First-principles data

Ti2HfS6 (R-3) | optB88-vdW (remark: without LO-TO splitting) | top zone-centre optical mode: 339 cm-1
In2CuAg (I4/mmm) | PBEsol (remark: without LO-TO splitting) | top zone-centre optical mode: 140 cm-1
AlNbO4 (aluminum orthoniobate) (P2/c) | PET-OMAD-S (machine-learned potential) (remark: without LO-TO splitting) | top zone-centre optical mode: 821 cm-1
BiPtBaO6 (P312), +1% strain along [11-20], no Poisson relaxation | r2SCAN (remark: without LO-TO splitting) | top zone-centre optical mode: 633 cm-1
Pt2LaSrP2 (P-3m1) | PBEsol (remark: without LO-TO splitting) | top zone-centre optical mode: 303 cm-1
PbS2 (lead disulfide) (Fd-3m) | HSE06 (remark: without LO-TO splitting) | top zone-centre optical mode: 290 cm-1
stannite CdCu2SiTe4 (I-42m) | PET-OMAD-S (machine-learned potential) (remark: without LO-TO splitting) | top zone-centre optical mode: 346 cm-1
CsBrF6 (cesium hexafluorobromate(V)) (R-3m) | HISS+SOC (remark: without LO-TO splitting) | top zone-centre optical mode: 621 cm-1; vs measured: CsBrF6 (R-3): highest zone-centre phonon 562 cm⁻¹ (powder, Raman)
ZrAg2CdS4 (I-4), same cell size and shape as CdAg2TiS4 | PET-OMat-S (machine-learned potential) (remark: without LO-TO splitting) | top zone-centre optical mode: 366 cm-1
AlAu2Ag (P63/mmc) | PET-OMat-S (machine-learned potential) (remark: without LO-TO splitting) | top zone-centre optical mode: 252 cm-1
PtTe5 (Cmmm), under 1.5 GPa pressure | r2SCAN+rVV10 (remark: without LO-TO splitting) | top zone-centre optical mode: 164 cm-1
LiZn2InO4 (I-42m) | PBEsol (remark: without LO-TO splitting) | top zone-centre optical mode: 567 cm-1
MoReS3Te (P3m1) | HSE06+D3(BJ) (remark: without LO-TO splitting) | top zone-centre optical mode: 491 cm-1
V3PdCu (I4mm) | PBEsol (remark: without LO-TO splitting) | top zone-centre optical mode: 316 cm-1
Cu2Ag3Zr3 (P-62m) | PBEsol (remark: without LO-TO splitting) | top zone-centre optical mode: 210 cm-1
CdFr2H4 (I4/mmm), +1.8% [001]/[110] shear strain | PBEsol (remark: without LO-TO splitting) | top zone-centre optical mode: 1087 cm-1